Simulation summary

Task: estimate the r2SCAN result for Au substituting for Zn in Cd3ZnSe4 [P-43m] (1 in 4).
Answer: lattice constant a 6.032 Å, mean distance from the doped site to its 4 nearest neighbours 2.587 Å and change in volume per atom 0.706 %

Task: estimate the PBE result for SrCaTiSnO6 [I-4].
Answer: energy of formation -2.67 eV/atom

Task: estimate the r2SCAN result for Th2Cu [I4/mcm] (remark: doubtful: the k-mesh, or the interpolation on it, may be too coarse).
Answer: lattice constant a 7.326 Å and lattice constant c 5.682 Å
In experiments on it, a = 7.28, c = 5.75 Å (C16).

Task: estimate the optB88-vdW result for a (11-20) slab of Si2CGe [P6_3mc] (3.4 Å film) (remark: doubtful: so small a gap may close between the k-points).
Answer: calculated band gap 0.07 eV

Task: estimate the PET-OMat-S (machine-learned potential) result for a (11-20) slab of Li2Zn [R3m] (8.5 Å film).
Answer: surface energy 0.44 J/m2

Q: What does PBE0@PBE give for a sheet of BiSbTe3 [R3m] (3 layers)?
A: The calculated smallest direct gap is 0.962 eV.

Task: estimate the GFN1-xTB (tight binding) result for Mo2S3Se [P3m1] (remark: doubtful: it relaxed to a cell whose proportions differ from the given one's by over 8%).
Answer: calculated widest gap near the Fermi level 0.750 eV and calculated gap between filled and empty levels 0.750 eV
As measured, Mo2S3Se (alloy, P63/mmc) has an optical gap of 1.79 eV (1 layer, photoluminescence).

Task: estimate the PBE+D3(BJ) result for a (111) slab of Ag (4.8 Å film).
Answer: surface energy 1.28 J/m2
As measured, Ag (Fm-3m) has a mean surface energy of 1.14 J/m².

Q: What does SevenNet-0+D3(BJ) (machine-learned potential) give for neutral antisite As on the Ga sublattice (site 1 of 6) in Ga6AsSb5 [P3m1] (36-atom cell, from the pure elements)?
A: The defect formation energy is 0.92 eV.

Q: What does r2SCAN give for substitutional Si on the Al site in CsCl-type RuAl (1 in 16)?
A: The substitution energy is -0.35 eV.

Task: estimate the RPBE result for a (0001) surface slab of Y2O3 (about 10 Å thick, with Ga for the outermost Y).
Answer: electron affinity 2.23 eV

Task: estimate the r2SCAN+rVV10 result for neutral antisite Cr on the vanadium sublattice in CrVS4 [P-6m2] (24-atom cell) (remark: doubtful).
Answer: net spin moment of the cell 2.653 μB

Q: What does LDA give for a (001) slab of scheelite-type ZrGeO4 (5.3 Å film) (remark: doubtful: it includes the strain energy of another functional's geometry)?
A: The surface energy is 1.55 J/m2.

Task: estimate the PBE result for a neutral Zr vacancy in HfZrO4 [Pc] (24-atom cell, from the pure elements).
Answer: defect formation energy 16.60 eV

Task: estimate the PBE result for the (11-20) surface of PdAu [P-6m2] (4.2 Å film).
Answer: density of states within about 0.2 eV of the Fermi level 1.168 states/eV per atom

Q: What does PBE give for a (110) surface slab of AuPt (about 8 Å thick, with Li for the outermost Au)?
A: The density of states within about 0.2 eV of the Fermi level is 0.506 states/eV per atom.

Task: estimate the PBE result for a (111) slab of bcc Fe [Im-3m] (5.6 Å film) (remark: doubtful: it includes the strain energy of another functional's geometry).
Answer: surface energy 3.01 J/m2
In experiments on Fe (Im-3m), the mean surface energy is 2 J/m².

Task: estimate the RPBE result for the (100) surface of Ni2InSb [Pmn21] (7.6 Å film).
Answer: surface energy 1.02 J/m2

Q: What does PBE give for a (100) slab of CoFe [Cmmm] (5.6 Å film)?
A: The mean distance to the nearest neighbour is 2.369 Å, the distance between the film's outermost nuclei is 4.200 Å and the shortest distance between two atoms is 2.358 Å.

Q: What does PBEsol give for substitutional Ge on the N site (next to 3 Sc and 3 Y) in YSc2N3 [P-3m1] (1 in 12)?
A: The substitution energy is 6.34 eV.

Q: What does PET-OMat-S (machine-learned potential) give for a (11-20) slab of TlIn [R-3m] (10.4 Å film)?
A: The surface energy is 0.28 J/m2.

Q: What does r2SCAN+rVV10 give for a neutral O vacancy in rutile-type ZrO2 (24-atom cell, O-rich) (remark: doubtful: it includes the strain energy of another functional's geometry)?
A: The defect formation energy is 7.28 eV.

Task: estimate the PBE0 result for a (100) slab of In3P2As [Imm2] (8.4 Å film).
Answer: calculated smallest direct gap 2.484 eV

Task: estimate the PBEsol result for Ge substituting for Sb in rhombohedral Sb [R-3m] (1 in 32).
Answer: density of states within about 0.4 eV of the Fermi level 0.262 states/eV per atom

Task: estimate the HSE06 result for YScInN3 [P3m1].
Answer: calculated widest gap near the Fermi level 2.206 eV and calculated gap between filled and empty levels 2.206 eV

Task: estimate the LDA result for WSiGe [Cmmm].
Answer: density of states within about 0.4 eV of the Fermi level 0.199 states/eV per atom

Q: What does PET-OMAD-S (machine-learned potential) give for Sc4AlN5 [C2/m]?
A: The energy of formation is -1.90 eV/atom.

Q: What does PBEsol give for a (010) slab of AlGa5P6 [Cm] (5.8 Å film)?
A: The ionization energy is 5.41 eV.

Q: What does PBE give for a (0001) slab of phenacite-type Ge3N4 (6.1 Å film)?
A: The ionization energy is 6.16 eV.

Q: What does PBE give for a (001) slab of Co2GeSi [P2_1] (4.5 Å film) (remark: doubtful: it includes the strain energy of another functional's geometry)?
A: The surface energy is 1.74 J/m2.

Q: What does PBE+D3(BJ) give for a (10-10) slab of Al2GaB3N3P3 [P31m] (4.8 Å film)?
A: The electron affinity is 4.01 eV.

Q: What does PBEsol give for neutral antisite Ga on the As sublattice (next to 1 Ga and 3 In) in CuPt-ordered InGaAs2 [R3m] (28-atom cell, from the pure elements)?
A: The defect formation energy is 1.84 eV.